Computed values

ZrSc$_2$As$_2$Se$_2$ (Pmmm), (001) biaxial strain, ε = -2% | PET-OMAD-S (machine-learned potential) | strain energy: 13.42 meV atom⁻¹ | half-trace of the in-plane stress tensor (compression negative): -5.173 GPa
hexagonal Ge$_2$Sb$_2$Te$_5$ | PBE0@PBE (remark: doubtful: the k-points may have missed a band edge, or a crossing of bands) | calculated E$_g$: 1.02 eV; vs expt.: optical gap = 0.5 eV (hexagonal)
Mn$_3$CdTe$_4$ (R3m) | mBJ | calculated E$_g$: 0.75 eV
ordered Hf$_{0.25}$Zr$_{0.25}$Ti$_{0.5}$O$_2$ (Pmm2) | GGA-PBE (remark: doubtful: it includes the strain energy of another functional's geometry) | formation energy from the elements: -3.26 eV/atom
Ge$_7$C (P3m1), (0001) biaxial strain, ε = -1.6% | GGA-PBEsol | average volume per atom: 19.6 Å^3/atom
CdPbH₄ (P4/mmm), P = 2 GPa | GGA-PBE | ΔV/V: -3.663 %
ordered W$_{0.5}$Mo$_{0.5}$SSe (Pm), (001) biaxial strain, ε = -1% | PET-OMat-S+D3(BJ) (machine-learned potential) | average volume per atom: 18.4 Å^3/atom
Ge$_5$Si$_2$C (P3m1), (0001) biaxial strain, ε = +0.5% | DFT-LDA | cell length a: 3.774 angstrom | c-axis lattice parameter: 12.34 angstrom | ρ$_{calc}$: 4.708 g/cm^3 | mean nearest-neighbour distance: 2.221 angstrom | minimum first-shell distance around Ge: 2.253 angstrom | maximum first-shell bond length around germanium: 2.443 angstrom
SrBaNI (R3m) | GGA-PBEsol | average volume per atom: 28.5 Å^3/atom
NbAgO$_3$ (Pm$\bar{3}$m) | TASK | calculated lowest direct bandgap: 2.264 eV; vs expt.: NbAgO3 (Pbcm): optical gap = 2.8 eV (roughly, at an unstated temperature, by optical absorption, on a polycrystal)
HfNiGe2 (Pmn21), +2.4% uniaxial strain along [001] | SevenNet-0 (machine-learned potential) | strain energy: 2.216 meV atom⁻¹ | axial stress under uniaxial loading (tensile positive): 1.831 GPa
ordered In$_{0.5}$Ga$_{0.5}$As (P3m1), (11$\bar{2}$0) biaxial strain, ε = -0.75% | r²SCAN | average volume per atom: 25.3 Å^3/atom